{"formula": "hexagonal VSi₂", "xc": "rev-vdW-DF2", "unit-cell edge length a [Å]": 4.559, "c [Å]": 6.357, "experiment": "a = 4.56, c = 6.36 Å (C40)"}
{"formula": "rock-salt NaCl", "sg": "Fm3̄m", "xc": "RPBE", "top Γ-point phonon frequency ν_max with the long-range dipole-dipole (LO-TO) correction [1/cm]": 234, "LO phonon frequency at Γ [1/cm]": 234, "experiment": "zone-centre LO phonon = 264 cm⁻¹ (rock-salt, single crystal, from assignment of second-order Raman spectra)"}
{"formula": "Sr₂AlNbO₆", "sg": "Fm3̄m", "xc": "r2SCAN+rVV10", "cell volume per atom [Å3/atom]": 12}
{"formula": "monoclinic Sr₂CaWO₆", "xc": "PBE0", "enthalpy of formation [eV/atom]": -2.9}
{"formula": "rock-salt NaBr", "xc": "LAK", "frequency of the q = 0 transverse optical mode [1/cm]": 144, "experiment": "zone-centre TO phonon = 134 cm⁻¹ (infrared reflectivity oscillator fit)"}
{"formula": "brucite Mg(OH)₂", "xc": "rev-vdW-DF2", "B0 [GPa]": 51, "experiment": "bulk modulus = 46 GPa (Brillouin scattering)"}
{"formula": "chalcopyrite ZnGeAs₂", "xc": "DFT-PBEsol", "modulus of elasticity in shear (isotropic) [GPa]": 40.1, "aggregate Young's modulus [GPa]": 101, "ν (polycrystalline)": 0.255, "second-order elastic constant C11 [GPa]": 105, "second-order elastic constant C12 [GPa]": 50.2, "second-order elastic constant C13 [GPa]": 50.4}
{"formula": "Ca₂Fe₂O₅", "sg": "Pnma", "xc": "r2SCAN+rVV10", "second-order elastic constant C33 [GPa]": 230, "second-order elastic constant C44 [GPa]": 67.3, "second-order elastic constant C66 [GPa]": 64.2}
{"formula": "sodalite-type Ca₄Al₆WO₁₆", "sg": "I4̄3m", "xc": "vdW-DF2", "B0 [GPa]": 81, "experiment": "Ca4Al6WO16 (sodalite type): bulk modulus = 59 GPa"}
{"formula": "α-As2Te3", "sg": "C2/m", "xc": "LAK", "cell volume per atom [Å3/atom]": 34, "experiment": "volume = 28.47 Å³/atom (diffraction)"}
{"formula": "yttrium aluminum garnet (Y₃Al₅O₁₂)", "xc": "DFT-r2SCAN", "cell volume per atom [Å3/atom]": 11, "experiment": "volume = 10.82 Å³/atom (296 K, diffraction)"}
{"formula": "orthorhombic LaScO3", "sg": "Pnma", "case": "on the r2SCAN structure", "xc": "r2SCANh", "computed electronic band gap [eV]": 5.5, "experiment": "band gap = 6.0 eV (onset of optical conductivity)"}